Q: What does SevenNet-l3i5 (machine-learned potential) give for Se₆Sn₂Zr (space group #148) (remark: doubtful: it includes the strain energy of another functional's geometry)?
A: The formation energy is -0.66 eV atom⁻¹.

Q: What does HISS give for CaZr2TeO8 (space group Cmmm) (remark: without LO-TO splitting)?
A: The maximum zone-center phonon frequency (no LO-TO splitting) is 850 cm⁻¹.

As measured, BPS4 (I222) has a volume of 22.15 Å³/atom (diffraction).
Task: estimate the r²SCAN+D3(BJ) result for BPS₄ (space group #23).
Answer: mean atomic volume 21.6 A^3/atom

Task: estimate the GGA-PBEsol result for Cd₃Hg₂MgS₆ (space group #156).
Answer: hole effective mass (harmonic mean over directions) 0.213 m_0, shear modulus (VRH average) 16.80 GPa, VRH-averaged elastic modulus E 46.10 GPa, C11 84.12 GPa and C12 51.95 GPa

Task: estimate the LDA result for AlNbO₄ (space group #30) (remark: doubtful).
Answer: hole effective mass (harmonic mean over directions) 1.959 m_0

Q: What does HSE06 give for Br₆INa (space group #148)?
A: The min. optical phonon freq. at Γ (imag. as negative) is 41.28 cm⁻¹.

Q: What does HSE06 give for OTi₂Zr (space group #65)?
A: The computed band gap is 0.00 eV.

Task: estimate the GGA-PBEsol result for InO₃Sc (space group #62).
Answer: mean atomic volume 11.9 A^3/atom

Q: What does r²SCAN+SOC give for GeLa₂Ru₂Si (space group #99)?
A: The formation energy is -0.80 eV atom⁻¹.

Task: estimate the HSE06 result for LaP₂Y (space group #123).
Answer: formation energy -1.78 eV atom⁻¹

Task: estimate the GGA-PBEsol result for Al₂As₇Ga₂In₃ (space group #160).
Answer: shear modulus (VRH average) 32.94 GPa, VRH-averaged elastic modulus E 84.08 GPa, C11 111.1 GPa, C12 40.66 GPa, C13 34.17 GPa and C33 123.3 GPa

Task: estimate the GGA-PBEsol result for HfLu₂MgO₆ (space group #148).
Answer: directionally averaged long-wavelength refractive index 2.042 and signed birefringence (nε − nω) -0.251

Task: estimate the PET-OMAD-S (machine-learned potential) result for Ir₃Si₂ (space group #164).
Answer: C44 117.4 GPa, polycrystalline Poisson's ratio ν (Hill average) 0.325, isotropic aggregate VP 4.972 km s⁻¹, S-wave velocity of the polycrystalline material 2.530 km s⁻¹ and Debye temperature ΘD from the average sound velocity 350.1 K

Task: estimate the r²SCAN result for Hf4Zr (space group I4/m).
Answer: room-temperature resistivity 47.3 μΩ cm

Q: What does r²SCAN give for BaSrAg2S2Se (space group Cm) (at 3 GPa)?
A: The static dielectric constant is 11.5.

Q: What does HSE06 give for HfPt2Au (space group I4/mmm)?
A: The formation energy is -1.00 eV atom⁻¹.

Q: What does r²SCAN give for In₃Ta (space group #139)?
A: The electronic density of states near the Fermi level (within about 0.2 eV) is 0.227 states/eV per atom and the average Fermi velocity is 3.651 10⁵ m/s.

Task: estimate the GGA-PBEsol result for FeLa₂O₆Zn (space group #148) (at 10 GPa).
Answer: volume change -4.901 %

Q: What does r²SCAN give for LaPPt (space group #187)?
A: The electronic density of states near the Fermi level (within about 0.2 eV) is 0.370 states/eV per atom, the average Fermi velocity is 3.250 10⁵ m/s, the ħω_p (directional average) is 2.545 eV, the free-carrier plasma energy in the ab plane is 2.719 eV, the intraband plasma energy for polarisation parallel to the c axis is 2.155 eV and the ρ × λ (directional average) is 32.29 10⁻¹⁶ Ω m².

Q: What does r²SCAN+rVV10 give for CuMnZn₆ (space group #123) (+1% biaxial strain in the (001) plane) (remark: doubtful)?
A: The energy relative to the unstrained structure is 0.701 meV per atom.

Q: What does r²SCAN give for AgZn₂Zr₃ (space group #123) (+1.6% biaxial strain in the (001) plane)?
A: The min. optical phonon freq. at Γ (imag. as negative) is 82.27 cm⁻¹.

Task: estimate the HSE06 result for Al₅AsPSb₃ (space group #44) (at 1 GPa).
Answer: computed direct band gap 1.554 eV

Q: What does optB88-vdW give for AsBi₂K₄PSr₄ (space group #107) (remark: doubtful)?
A: The hole effective mass (harmonic mean over directions) is 1.236 m_0.

Q: What does GGA-PBEsol give for Al₂B₂CaO₇ (space group #155)?
A: The mean atomic volume is 13.1 A^3/atom.